Calculated properties

We ran r²SCAN on O replacing N (O_N) (next to 2 Mo and 4 Ta) in TaMoN₂ in Pmm2 (x_O = 25%) and found that its near-Fermi-level density of states (DOS, window half-width ≈ 0.4 eV) is 0.485 states/eV per atom.
When Pb₂SnSe₃(100) in Immm (film 10.7 angstroms in thickness) is calculated with r²SCAN, the average nearest-neighbour interatomic distance is 2.905 angstrom, the slab thickness d between the centres of the outermost atoms is 8.504 angstrom and the minimum interatomic distance is 2.789 angstrom.
When AlIn₃N₂P₂ in Cm is calculated with GGA-PBE, the enthalpy of mixing ΔH_mix from the Pmc21 end members In₂NP and Al₂NP is 43.02 meV atom⁻¹.
When BaSrTi2O6 in R3m is calculated with GGA-PBEsol, the calculated largest spacing between adjacent energy levels near the Fermi level is 2.135 eV and the calculated E_gap (HOMO-LUMO) is 2.135 eV. Measurements on Ba0.5Sr0.5TiO3 (alloy, Pm-3m) find an optical gap of 3.05 eV (film, spin-coated at 5500 rpm on Si(100), annealed 850 C, reflectance Tauc plot).
When Ge replacing Si (Ge_Si) (site 1 of 2) in Ta₆Ni₁₆Si₇ in Fm3̄m (1 in every 7 substituted) is calculated with DFT-LDA, the near-Fermi-level density of states (DOS, window half-width ≈ 0.4 eV) is 0.648 states/eV per atom.
When ilmenite-type cadmium metagermanate is calculated with r²SCAN, the a-axis length is 5.125 angstrom and the c is 15.06 angstrom. As measured, CdGeO3 (R-3) has a = 5.099, c = 14.932 Å (structure refinement).
When In₂Hf₂O₇(010) in C2/m (film 9.0 angstroms in thickness) is calculated with GGA-PBEsol, the E_vac − E_VBM is 7.1 eV.
We ran GGA-PBEsol on inverse Heusler Mn₂RuSi (remark: doubtful) and found that its near-Fermi-level density of states (DOS, window half-width ≈ 0.2 eV) is 0.326 states/eV per atom, its mean Fermi velocity ⟨v_F⟩ is 2.326 10⁵ m/s, its spin polarisation near the Fermi level is 85.97 % and its largest atomic spin magnetic moment is 2.569 μ_B.
When NbSe₂Br₂ in C2/m is calculated with PBE+D3(BJ), the calculated energy gap is 0.6 eV.
We ran GGA-PBE on Sb replacing Si (Sb_Si) (10-fold site) in PdCuSi₂Ge₂ in R3m (1 in every 8 substituted) and found that its a-axis length is 4.286 angstrom, its c is 19.79 angstrom, its average of the 10 shortest interatomic distances from the doping site is 2.891 angstrom and its volumetric strain based on volume per atom is 3.243 %.
When CSi₃ in P3m1 is calculated with MEAM (force field), the cell volume per atom is 15 Å³ per atom.
We ran r²SCAN on beta-antimony(III,V) oxide(001) in C2/c (film 14.3 angstroms in thickness) and found that its average nearest-neighbour interatomic distance is 1.998 angstrom, its slab thickness d between the centres of the outermost atoms is 13.59 angstrom and its minimum interatomic distance is 1.946 angstrom.
When MoPt2-type VPt₂(010) (film 9.6 angstroms in thickness) is calculated with r²SCAN (remark: doubtful: it includes the strain energy of another functional's geometry), the surface energy γ is 2.9 J m⁻².
We ran rSCAN on a (112̄0)-cut slab of ordered In₀.₅Ga₀.₅N (thickness ≈ 8 Å, indices referred to the ordered cell, Sc substituted for the outermost In) and found that its E_vac − E_CBM is 2.8 eV.
When NaLiSiH₆(110) in F4̄3m (film 7.5 angstroms in thickness) is calculated with PBE+D3(BJ), the calculated energy gap is 1.7 eV.
We ran HSE06@PBE on zirconium orthosilicate(100) in I4̄m2 (film 3.7 angstroms in thickness) and found that its E_vac − E_VBM is 8.6 eV.
When hcp ruthenium metal(101̄0) (film 18.8 angstroms in thickness) is calculated with GGA-PBEsol, the near-Fermi-level density of states (DOS, window half-width ≈ 0.2 eV) is 1.097 states/eV per atom.
When ordered Hf₀.₅Ti₀.₅O₂(110) in Pmc2₁ (film 7.1 angstroms in thickness) is calculated with GGA-PBEsol, the E_vac − E_VBM is 7.6 eV.
We ran GGA-PBEsol on copper(I) gallium oxide in Pna2₁ and found that its formation energy is -1.2 eV atom⁻¹.
When the neutral N self-interstitial (Nᵢ) in ordered Ge₁.₅Si₁.₅N₄ in P6̄ (28-atom cell, chemical potentials of the pure elements) is calculated with RPBE (remark: doubtful: it includes the strain energy of another functional's geometry), the ΔE_f is 5.9 eV.
When Nb replacing Ta (Nb_Ta) in AlB2-type tantalum diboride in P6/mmm (biaxial ε_∥ = +0.75% on (0001), doping level 1/8) is calculated with GGA-PBEsol (remark: doubtful: it includes the strain energy of another functional's geometry), the substitutional energy is -0.3 eV.
When L12 Ni₃Fe(111) (film 8.1 angstroms in thickness) is calculated with GGA-PBEsol (remark: doubtful), the spin polarisation near the Fermi level is -64.19 %.
We ran GGA-PBE on GdYSb₂ in R3̄m and found that its softest optical mode frequency at q = 0 (negative if unstable) is 99.41 cm-1.
When delta-hafnium mononitride(001) (film 11.3 angstroms in thickness) is calculated with GGA-PBE, the surface energy γ is 1.5 J m⁻².